First-principles data

Within HSE06+D3, monoclinic Cd$_5$(SH)$_2$S$_3$BrCl (space group Cm) is found to have an atomic volume of 23.4 Å3/atom.
Within r2SCAN, hexagonal CsYSe$_2$ (space group P6$_3$/mmc) is found to have an atomic volume of 32.5 Å3/atom.
Within r2SCAN, orthorhombic Li$_2$GaRhTi$_2$O$_8$ (space group Cmc2$_1$) is found to have an atomic volume of 10.0 Å3/atom.
Within r2SCAN, Hf3B2Te (space group P-3m1) is found to have an atomic volume of 17.2 Å3/atom.
monoclinic CuHgSiPS$_2$ (space group C2/m) was studied in HSE06, where its atomic volume equals 26.9 Å3/atom.
orthorhombic KLiO (space group Cmce) was studied in r2SCAN+rVV10, where its atomic volume equals 14.2 Å3/atom.
InGa3Sb3As (space group Pmn21) was studied in HSE06, where its atomic volume equals 28.7 Å3/atom.
Within r2SCAN, Ti2Cd2O (space group P-3m1) is found to have an atomic volume of 15.4 Å3/atom.
Within HSE06, tetragonal NbO(AsO$_4$) (space group P4/n) is found to have an atomic volume of 12.9 Å3/atom.
Within r2SCAN, Lu2Hf3 (space group Cmme) is found to have an atomic volume of 25.5 Å3/atom.
rhombohedral Li$_6$YSb$_3$ (space group R$\bar{3}$m) was studied in r2SCAN, where its atomic volume equals 19.8 Å3/atom.
rhombohedral Fe$_9$Sn$_7$ (space group R$\bar{3}$m) was studied in r2SCAN, where its atomic volume equals 17.2 Å3/atom.
Within r2SCAN, monoclinic Mo$_2$Tc$_2$C$_3$ (space group C2/m) is found to have an atomic volume of 11.6 Å3/atom.
Cs2InBTe5 (space group Pc, no. 7) was studied in r2SCAN+rVV10, where its atomic volume equals 40.4 Å3/atom.
Within r2SCAN+rVV10, VGaGe (space group Fdd2) is found to have an atomic volume of 14.5 Å3/atom.
Within r2SCAN, orthorhombic MgTa$_2$O$_6$ (space group Pbcn) is found to have an atomic volume of 11.2 Å3/atom. Experimentally, MgTa2O6 (P42/mnm) has a volume of 11.38 Å³/atom (diffraction).